DFT results

Crystal, Symmetry, System, Method, Volume [A^3/atom], experiment
tungsten digermanide (WGe2), I4/mmm, +0.75% strain applied along the [100] axis, optB88-vdW, 15.6, -
Cd2OS, P3m1, at a pressure of 1.5 GPa, r²SCANh, 20.0, -
AuPtY2, Fm-3m, -, mBEEF, 21.9, -
AlSc3O, Cmmm, -, GGA-PBEsol, 16.6, -
SnFe9Si2, Immm, -, GGA-PBEsol, 11.3, -
zinc telluride (ZnTe), F-43m, -, GGA-PBEsol, 27.9, volume = 28.22 Å³/atom (diffraction)
zinc monosulfide (ZnS), P63mc, "biaxial ε_∥ = +2%, (0001) plane", Stillinger-Weber (force field), 20.1, "unstrained ZnS (16-layer polytype, P63mc): volume = 19.78 Å³/atom (diffraction)"
elemental bismuth-I, -, "biaxial ε_∥ = +1.6%, (11-20) plane", PET-OMat-S (machine-learned potential), 37.4, unstrained Bi (R-3m): volume = 35.38 Å³/atom (diffraction)
aluminum monophosphide (AlP), P42/mnm, "biaxial ε_∥ = +0.5%, (100) plane", rSCAN, 21.5, -
Hg4Se2STe, Pm, -, mBEEF, 30.1, -
V3S5Se, P3m1, -, r²SCAN+D3(BJ), 17.8, -
HfSnK2Se4, P2/m, -, GGA-PBEsol, 27.3, -
Pd2ZrLaSb2, P-3m1, -, SevenNet-0 (machine-learned potential), 23.2, -
CuNb7, P4/mmm, -, r²SCAN, 17.3, -
Mn4ZrHf, F-43m, +0.5% strain applied along the [110] axis, GGA-PBEsol, 13.7, -
AlAgCo2, Fmmm, -, r²SCAN, 13.4, -
KHBrI, Pm, -, PET-MAD-S 1.6 (machine-learned potential), 38.0, -
AgFr2AsCl6, Fm-3m, "biaxial ε_∥ = -2.4%, (001) plane", r²SCAN+rVV10, 27.4, -
Sb2Se2Te, R-3m, -, r²SCAN+D3(BJ), 28.7, Sb2Se2Te (R3m): volume = 28.79 Å³/atom (diffraction)
CaSnN2, I-42d, -, PET-OMAD-S (machine-learned potential), 15.4, -
CuNiLaSi2, I-4m2, -, HSE, 16.6, -
beta-tellurium(VI) oxide, -, -, r²SCAN+D4, 11.3, volume = 11.27 Å³/atom (diffraction)
AuBaAs, P-6m2, -, PET-OMat-S (machine-learned potential), 28.5, -
AlN, F-43m, +1.5% uniaxial strain along [001], r²SCAN, 10.5, unstrained AlN (P63mc): volume = 10.43 Å³/atom (diffraction)